Calculated properties

RhGeTe in Pbca
functional: HISS
calculated lowest direct bandgap: 1.038 eV

BiInSe₃ in Pnma, (100) surface, 9.8 Å thick
functional: HSE03+SOC
calculated lowest direct bandgap: 1.412 eV

C3N2H4I in C2/m, sheet, 1 layer
functional: r²SCAN+D4
calculated lowest direct bandgap: 2.866 eV

KInS in Cmcm, (001) surface, 9.0 Å thick
functional: HISS
calculated lowest direct bandgap: 1.833 eV

MgAg₂GeO₄ in I4̄, (100) surface, 10.0 Å thick
functional: hybrid DFT (HSE06)
calculated lowest direct bandgap: 2.087 eV

Pb2SSe in I41/amd
functional: HISS+SOC
calculated lowest direct bandgap: 0.369 eV
measured: PbS0.5Se0.5 (alloy, Fm-3m): band gap 0.33 eV (300 K)

SiGe in C2/m
functional: DFT (r2SCAN)
calculated lowest direct bandgap: 1.061 eV

Zn₂SeTe in Cm, (010) surface, 10.4 Å thick
functional: r²SCAN+D4
calculated lowest direct bandgap: 2.162 eV
measured: bulk ZnSe0.5Te0.5 (alloy, F-43m): band gap 2.3 eV

In₃Ga₃S₂Te₄ in Cm, atomically thin sheet, 1L nanosheet
functional: GW (G0W0 from PBEsol)
calculated lowest direct bandgap: 2.495 eV

Pb₂Sn₄S₃Se₃ in P3̄m1, (101̄0) surface, 3.6 Å thick
functional: DFT (r2SCAN)
calculated lowest direct bandgap: 0.871 eV

MgHfPt₂Sb₂ in I4̄2d, (110) surface, 4.5 Å thick
functional: hybrid DFT (HSE06)
calculated lowest direct bandgap: 0.523 eV

MgCd₃Se₃Te in P3m1, (112̄0) surface, 4.4 Å thick
functional: hybrid DFT (HSE06)
calculated lowest direct bandgap: 3.182 eV